Compound & Symmetry & Case & Functional & Remark & Result & expt. \\
\hline
a-Al$_2$O$_3$ (7.2 OH/nm²) & - & reaction O-H* + Mo(NtBu)2(NMe2)2 → O-Mo(NtBu)2(NMe2)* + HNMe2 (Mo(NtBu)2(NMe2)2 = bis(tert-butylimido)bis(dimethylamido)molybdenum) at a full inhibitor layer of bis(dimethylamino)dimethylsilane (bound by SiMe2(NMe2)2 + H* → SiC4H12N* + C2H7N; 1.8 per nm²), surface cell area 1.11 nm², p = 10 Pa & transition-state theory on r²SCAN+rVV10 & not checked against measurements; an unconfirmed saddle; crowded by its periodic images; one patch of a glass that a learned potential made; the slab has a lower form; with estimated vibrations & Arrhenius activation energy of the reaction from the adsorbed state at 250 °C 1.14 eV; log10 A (s⁻¹), reaction from the adsorbed state, 250 °C 9.5; log10[k(250 °C)/s⁻¹] for the adsorbed precursor state reacting -1.5 & - \\
polar orthorhombic (space group No. 29) ZrO$_2$ with Y on 6.25% of cation sites, compensating V_O on 1.56% and uncompensated V_O on 3.12% of O sites & - & zero stress, single Zr$_{30}$Y$_2$O$_{61}$ SQS, homogeneous polarization switching via the tetragonal phase & LDA & not checked against measurements & polarisation switching barrier 46.4 meV per formula unit; total energy change on polarization reversal with the dopant configuration frozen 32.9 meV per formula unit; P$_s$ along c (ΔP/2) 51.1 μC/cm2 & - \\
(001) silicon with a nitrided SiO$_2$ dielectric & - & O atom (bonded to 2 Si at 1.60 to 1.61 Å with an angle of 133°; 5.4 Å into the amorphous SiO2 from the interface) in a stack & r²SCAN ΔSCF on HSE06 geometries & atoms' shifts narrowly missed their lab check; one small model of the interface & O 1s binding energy shift relative to the average inside the amorphous SiO$_2$ 0.01 eV & - \\
TiAl$_3$ & I4/mmm & F trapped at a vacancy of Al, lowest-energy Al site, F coordinated by 2 Ti and 2 Al, vacancy formation energy included, F from HF releasing H$_2$, Al referenced to the pure element & RPBE on rescaled r²SCAN geometries & not checked against measurements & solution energy without ZPE correction 2.29 eV; solution energy with zero-point vibrational energy (ZPVE) evaluated at the r2SCAN level 2.22 eV & - \\
the reaction Ir(EtCp)(cod)* → Ir(cyclo[C(CHCH3)CHCHCHCH])(cod)* + H* on Ir(111) precovered with 3.7 NH per nm² & - & 1.61 nm² cell, cod: 1,5-cyclooctadiene & r²SCAN+rVV10//rev-vdW-DF2 & the same calculation in rev-vdW-DF2 missed its lab check on clean surfaces' barriers; the search may have missed a lower arrangement of the layer & activation barrier relative to the adsorbed reactant 0.85 eV & - \\
perovskite phase of BaZrO$_3$ & - & (110) film at -2% biaxial strain, space group Imma, pseudocubic axes a ≤ b, single domain at 0 K and fixed strain & r²SCAN+rVV10 with PBEsol's Born charges and ε∞ & not checked against measurements & large-signal ε$_r$ (E ⊥ film plane, ±1 MV/cm) 43.2; out-of-plane polarization change ΔP$_⊥$ under an applied field of 1 MV/cm 3.73 μC/cm2; stored energy density U (E = 1 MV/cm, out of plane) 1.83 J/cm³ & - \\
conversion of H$_2$O and GeF$_3$(GeH$_3$) to GeH$_4$ and GeF$_3$(OH) in an aqueous medium & - & 1 molar in pure water, molecules treated as undissociated, explicit solvent omitted & LC-ωPBE-D3(BJ)/SMD//B3LYP-D4 & checked against only a few measurements & ΔG of reaction (25 °C) 27.6 kJ/mol & - \\
clean (111) surface of copper in comparison with amorphous SiO$_2$ bearing 4.1 OH per square nanometer & - & initial uptake of trimethylaluminium after the inhibitor acetic acid (100 Pa; a full layer wherever it stays), precursor partial pressure 10 Pa & transition-state theory on rev-vdW-DF2//r²SCAN+rVV10 (no better than guessing on published processes) & this method missed its lab check on sticking probabilities; first steps on ideal surfaces, not a film's selectivity; one patch of a glass that a learned potential made; the slab has a lower form; this approach missed its lab check on selectivity; uptake on Cu(111) is rough; uptake on SiO2 may be too low & lg of the substrate-to-substrate uptake rate ratio, Cu(111) divided by SiO$_2$, T = 150 °C -1.3 & - \\
low-density a-InGaZnO$_4$ model with ρ = 5.53 g·cm⁻³ & - & O atom (bonded to 3 In and 1 Zn at 2.15 to 2.19 Å), quenched structure 8, no defects & LAK on r²SCAN geometries & such values missed their lab check; a learned potential made the glass & NQCC C_Q for ¹⁷O 4.32 MHz & - \\
bare ($\bar{1}$11) surface of monoclinic ZrO$_2$ & - & C atom (bonded to 2 H, O and C) of intact adsorbed EtOH, at a coverage of 0.75/nm² & HSE06 ΔSCF on r²SCAN+rVV10 geometries & not checked against measurements & core-level C 1s binding-energy shift (relative to C bonded to 2 H, O and C in gaseous EtOH) -0.50 eV & - \\
fluorine-on-oxygen substitutional defect in amorphous indium-gallium-zinc oxide (In:Ga:Zn molar ratio of 3:1:1) & - & former O site (originally 3 × Zn at 1.96/2.06/2.14 Å, 1 × In at 2.08 Å) & r2SCAN & a learned potential made the glass; not checked against measurements; one site in one model & O vacancy filling energy relative to ½F$_2$ (q = 0 empty, q = +1 filled, E$_F$ at the CBM, negative if exothermic) -4.71 eV; O vacancy filling energy relative to ½F$_2$ (q = +2 empty, q = +1 filled, E$_F$ at the CBM, negative if exothermic) -4.37 eV & - \\
Cu & Fm$\bar{3}$m & A step (close-packed, with a square microfacet) on the (111) surface, not reconstructed, height of one monolayer & r²SCAN+rVV10 on rescaled PBEsol geometries & not checked against measurements; not resolved from the numerical error & step-step repulsion strength A (energy per length A/w² at step spacing w) -11 meV Å & - \\
In-Ga-Zn oxide (amorphous, 5:1:6 metal atomic ratio) & - & O atom (bonded to 1 In and 3 Zn; to 3 Zn without the defect; 2.62 Å from the defect) at interstitial H (charge -1; as H on metal; nearest metals Zn at 1.7 Å, In at 2.0 Å, In at 2.6 Å, Zn at 3.0 Å and Ga at 3.1 Å) & r2SCAN & not checked against measurements; a learned potential made the glass; usually not the lowest form at this charge; without the cell's charged background, about 0.2 eV higher per unit of positive charge; with the core hole its sign may differ & O 1s binding energy shift without final-state effects, relative to the O average in the defect-free film 0.44 eV; ΔE$_B$(O 1s, initial state) with respect to the same site in the defect-free cell 0.26 eV & - \\
In-Ga-Zn oxide (amorphous, 1:1:4 metal atomic ratio) & - & Zn atom (bonded to 4 O; 3.86 Å from the defect) at interstitial H (charge -1; as H on metal; nearest metals Zn at 1.7 Å, Zn at 1.7 Å, In at 2.8 Å, Ga at 3.0 Å and Zn at 3.4 Å) & LAK on r²SCAN geometries & such values missed their lab check; a learned potential made the glass; usually not the lowest form at this charge & ⁶⁷Zn quadrupole coupling C_Q (eQV_zz/h) 21.0 MHz & - \\
fluorinated silicate glass (SiOF) containing 7 at.% F (Si$_{36}$F$_8$O$_{68}$ cell) & - & one Kr atom & transition-state theory on r²SCAN on r²SCAN+rVV10 geometries & not checked against measurements; the glass is a bond-switching model; may hold only below about 10^5 Pa; uncertain by an order of magnitude or more; a real film may be far more permeable & decadic logarithm of the gas permeability coefficient in mol/(m s Pa), low-concentration limit, 25 °C, median of 5 model cells -35.1 & - \\
reaction Mo(N(CH3)2)* → Mo(CH3NCH2)* + H* on Mo(111) & - & - & r²SCAN+rVV10//rev-vdW-DF2 & the same calculation in rev-vdW-DF2 missed its lab check; the barrier may be too low, as DFT didn't follow the whole path & activation barrier relative to the adsorbed reactant 0.54 eV & - \\
polar orthorhombic (Pca21) ZrO$_2$ with Ce on 3.12% of the cation sites & - & zero stress, single Zr$_{31}$CeO$_{64}$ SQS, homogeneous polarization switching via the tetragonal phase & r²SCAN+rVV10 & not checked against measurements & polarisation switching barrier 36.7 meV per formula unit; total energy change on polarization reversal with the dopant configuration frozen -0.1 meV per formula unit; P$_s$ along c (ΔP/2) 52.4 μC/cm2 & - \\
CH$_2$OH adsorbed on C49 TiSi$_2$(021) with Si termination (a < c < b setting) & - & - & rev-vdW-DF2 & - & smallest bond length between C of the adsorbate and Si of the surface 1.92 angstrom; smallest bond length between O of the adsorbate and Ti of the surface 2.23 angstrom; C–H bond length in the adsorbate 1.10 angstrom; C–O bond length in the adsorbate 1.46 angstrom; O–H bond length in the adsorbate 0.98 angstrom & - \\
hydrogen-terminated silicon (110) surface with one H atom on each topmost Si & - & reaction Si-H* + SiHCl3 → Si-Cl* + SiH2Cl2, surface cell area 1.25 nm², p = 10 Pa & transition-state theory on ωB97M-V//r²SCAN+rVV10 & r2SCAN+rVV10 missed its lab check on sticking probabilities & log10 of the site-normalised net rate (s⁻¹) at 150 °C, parallel reactions not considered -21.7; log10 of the site-normalised net rate (s⁻¹) at 250 °C, parallel reactions not considered -17.5; log10 of the site-normalised net rate (s⁻¹) at 350 °C, parallel reactions not considered -14.7; log10 of the site-normalised net rate (s⁻¹) at 450 °C, parallel reactions not considered -12.6 & - \\
oxidative attack of H$_2$O$_2$ on the Si–Si bond of SiH$_2$(OH)–SiH$_3$ (a cluster representing silicon) in water & - & with 3 extra water molecules treated explicitly, 1 mol L⁻¹ etchant, oxidation via a multistep mechanism & ωB97M-V/C-PCM//B3LYP-D4 & this method missed its lab check & ΔG‡(25 °C, largest rise from reactants or any earlier minimum) 86.1 kJ/mol; log10 of the pseudo-first-order Eyring rate constant per bond in s⁻¹ at 25 °C and 1 mol/L etchant -2.3 & - \\
perovskite SrTiO3 with 1 Ga for Ti and 1 Ta for Ti in 4 formula units & - & lowest arrangement found, stress-free, space group P4, pseudocubic axes a ≤ b ≤ c & PBEsol & not checked against measurements; functionals disagree on whether it's polar; omits the quantum motion that keeps real SrTiO3 non-polar; includes local shifts around the defects & site-averaged Ti polar displacement δ$_a$ 0.000 angstrom; average b-axis polar displacement of titanium atoms 0.000 angstrom; avg. Ti polar shift ∥ c 0.069 angstrom & - \\
isolated neutral H–W atom pair & - & lowest state found, E(AB) − E(A) − E(B) & scalar-relativistic CCSD(T) & not checked against measurements; lacks spin-orbit coupling, which matters here; less sure, as one determinant describes the pair poorly & E$_{int}$ at R = 0.45 Å 175.7 eV & - \\
LiIr & P-6m2 & - & RPBE & - & unit-cell parameter a 2.680 angstrom; c-axis length 4.441 angstrom & a = 2.649, c = 4.397 Å (diffraction) \\
Sc-doped monoclinic ZrO$_2$ (P21/c) with Sc on 6.25% of cation sites and charge-compensating vacancies on 1.56% of O sites & - & lattice-matched to the polar phase's (001) plane under +3% biaxial strain, own minimum-energy orientation, cation disorder from a single Zr$_{30}$Sc$_2$O$_{63}$ SQS & LDA & not checked against measurements & pseudocubic short-axis length 5.067 angstrom; middle pseudocubic lattice parameter 5.166 angstrom; longest pseudocubic lattice parameter 5.357 angstrom & - \\
gas-phase reaction ZnCp2 + H2O → ZnCp(OH) + CpH & - & - & transition-state theory on r²SCAN-D4//PBE0-D3(BJ) & not checked against measurements; the saddle lies below the separated products; the barrier from the reactants' complex may be much higher & decadic logarithm of the rate per molecule (s⁻¹) at T = 200 °C with 100 Pa of the co-reactant 1.7; decadic logarithm of the rate per molecule (s⁻¹) at T = 300 °C with 100 Pa of the co-reactant 1.7; decadic logarithm of the rate per molecule (s⁻¹) at T = 400 °C with 100 Pa of the co-reactant 1.8 & - \\
gas-phase electron-impact dissociative ionization e + NbF$_4$Cl → NbF$_4$⁺ + Cl + 2e & - & - & r²SCAN-D4//ωB97X-D3(BJ) & not checked against measurements & 0 K thermochemical threshold energy 11.86 eV & - \\
β-Si$_3$N$_4$ & - & (O$_\text{i}$–O$_\text{N}$) defect complex, defect charge 0, Cs point symmetry & PBEsol at r²SCAN's lattice & - & avg. O–Si separation (2 Si neighbours, O of the defect more distant from its closest Si) 1.653 angstrom; d$_{min}$(O–Si) at the defect 1.635 angstrom & - \\
NiSi(010) (clean surface, Pnma indexing, b = shortest axis) & - & O atom (bonded to Ru, and to Ni of the surface) of intact adsorbed RuO4, at a coverage of 0.89/nm² & PBEsol ΔSCF on r²SCAN+rVV10 geometries & its lab check passed, but had no case like this; the thin slab distorts; the surface is metastable, as it has a lower form; partly dissociated, with a bond stretched by over 18%; at best metastable, as a reacted form is lower & O 1s binding energy (referenced to the Fermi level, calibrated to one measured line) 529.49 eV & - \\
subsurface H interstitial at the Al-terminated RuAl(100) surface & - & 7 H* per cell, areal density 9.8 nm⁻², weakest-binding one moved to its minimum-energy site 2.15–4.3 Å under the surface, other H* staying adsorbed & rev-vdW-DF2 & - & max. host atom displacement (combined effect of all H in the cell) 0.30 angstrom; total host strain energy E$_{strain}$ from all H atoms in the cell 0.88 eV & - \\
one excess Li atom in hydrogenated a-SiN at 20 at.% H & - & +1 charge state, Fermi level at the middle of the gap, averaged over supercells using the most stable site in each & r²SCAN+rVV10 on r²SCAN geometries & not checked against measurements; the glass is a bond-switching model; the glass settled further in some cells & E$_{sol}$ (ref. bulk Li) -1.25 eV; solution energy referenced to the isolated Li atom -2.87 eV & - \\
(0001) face of bare ruthenium & - & ordered monolayer of the carboxylic acid C12H24O2 (R-COOH → RCOO* + ½ H2, R = undecyl), surface density 5.29 molecules per nm², 1 in each cell & rev-vdW-DF2 & - & number of gauche dihedrals in the tail chains 0 per cell; mean molecule–substrate bond count 2 per molecule; average distance from the adsorbate's O to the surface Ru atoms it is bonded to 2.10 angstrom & - \\
two-dimensional GeS monolayer with the SnS-type lattice & - & at +2% strain along the zigzag axis with the other axis held, uniform polarization reversal at fixed lattice & r2SCAN & not checked against measurements & polarization switching barrier 646.53 meV per 4-atom cell & - \\